Computed values

1. filled beta-cristobalite-type CsTaN₂: TASK strong optical absorption onset E_onset at 10 μm⁻¹ 3.145 eV, reflectance at 589 nm 16.79 %, refractive index at 589 nm 2.388, Im(ñ) at 589 nm 0.000, refractive index at 193 nm 1.665, Im(ñ) at 193 nm 0.567
2. hexagonal La2O2S (P-3m1), -2% uniaxial strain along [1-100]: LDA strain energy Es 3.197 meV per atom, σ (uniaxial, tension positive) -2.665 GPa
3. VAu2Ag6 (C2/m): r²SCAN (remark: not the ground state) average DOS within approximately ±0.2 eV of the Fermi level 0.404 states/eV per atom, spin polarization near the Fermi level 24.80 %, maximum site-projected spin moment 2.565 Bohr magnetons
4. NiV2S6 (C2/m): MS-PBEl theoretical bandgap energy 0.00 eV
5. Co₅Cu₄Ge₂Sb (#156): PBEsol average DOS within approximately ±0.4 eV of the Fermi level 0.863 states/eV per atom, spin polarization near the Fermi level -39.73 %, maximum site-projected spin moment 1.388 Bohr magnetons
6. rock-salt YN (Fm-3m), +0.75% uniaxial strain along [001]: GW (G0W0 from HSE06) theoretical minimum direct band gap 1.629 eV [experiment: unstrained YN (Fm-3m): smallest direct gap = 1.45 eV (powder, optical absorption edge)]
7. SrCaNI (P-3m1): PBEsol polycrystalline transverse sound velocity 2.591 km s⁻¹, elastic-constant Debye temperature TD 296.5 K
8. CuNi3S4 (P-43m): r²SCAN lowest Γ-point phonon frequency excluding acoustic modes (imaginary reported as negative) 109.0 cm⁻¹
9. SrNb₂O₆ (#162): PBEsol isotropic shear modulus μ (Hill approximation) 42.39 GPa, VRH-averaged elastic modulus E 111.5 GPa, C11 233.4 GPa, C12 128.2 GPa, C13 54.67 GPa
10. In₄Al₂NP₅ (#6): PBEsol V/N 21.8 Å³/atom
11. Hf₂NbSnS₈ (#10), +2% uniaxial deformation along [001]: r2SCAN+D3(BJ) average DOS within approximately ±0.4 eV of the Fermi level 0.262 states/eV per atom, strain energy Es 3.374 meV per atom, σ (uniaxial, tension positive) 2.485 GPa
12. ordered Cs₀.₅K₀.₅Te₀.₅Se₀.₅ (#156), +1.2% uniaxial deformation along [11-20]: LDA conduction-band effective mass 0.24 m_0
13. Na₂SiMoN₄ (#82): HSE06 theoretical bandgap energy 3.50 eV
14. Ti₂Sn (#194), +1.5% uniaxial deformation along [11-20]: HSE06 V/N 18.1 Å³/atom [experiment: unstrained Ti2Sn (P63/mmc): volume = 17.81 Å³/atom (diffraction)]
15. PtPd3Ni4 (I4/mmm): PBEsol+DMFT max. long-lived d moment (PM state) 0.485 Bohr magnetons, largest instantaneous d-shell magnetic moment 1.059 Bohr magnetons, quasiparticle mass enhancement 2.131
16. HfFe₂Al (#225), -1% uniaxial deformation along [110]: HISS average DOS within approximately ±0.2 eV of the Fermi level 0.376 states/eV per atom, spin polarization near the Fermi level -99.07 %, maximum site-projected spin moment 0.680 Bohr magnetons
17. TiPdGe (Pnma), -1% biaxial strain in the (100) plane: r²SCAN a 6.466 Å, lattice parameter b 3.807 Å, c 7.479 Å, density 8.187 g cm⁻³, average nearest-neighbor distance 2.510 Å, shortest Ge–neighbor distance in the first coordination shell 2.439 Å [experiment: TiPdGe (Pnma): a = 6.371, b = 3.857, c = 7.537 Å (X-ray diffraction, on the paper's own axes)]
18. Zr₂VAl₃ (#166), AFM, alternating (0001) planes: r²SCAN magnetic moment 0.00 μ_B/atom
19. CoV (#221), +0.5% uniaxial deformation along [110]: PBEsol V/N 11.7 Å³/atom
20. ordered In₀.₆Al₀.₂Ga₀.₂P₀.₂As₀.₈ (#5), ε_biax = -1.5% in the (100) plane: PET-MAD-S 1.6 (machine-learned potential) V/N 25.2 Å³/atom
21. RePd₆Au₂ (#12): r2SCAN-L reflectance at 589 nm 68.65 %, refractive index at 589 nm 2.861, Im(ñ) at 589 nm 4.648, refractive index at 193 nm 1.060, Im(ñ) at 193 nm 1.657
22. Y₂BiTe (#74): TM (remark: doubtful: it includes the strain energy of another functional's geometry) formation energy from the elements -1.20 eV/atom
23. ordered Cs₀.₂₅K₀.₂₅Na₀.₅MgAs (#107): mBJ theoretical minimum direct band gap 2.202 eV
24. Hf₂TlC (#194), +1.5% uniaxial deformation along [0001]: PET-OMAD-S (machine-learned potential) strain energy Es 2.431 meV per atom, σ (uniaxial, tension positive) 2.889 GPa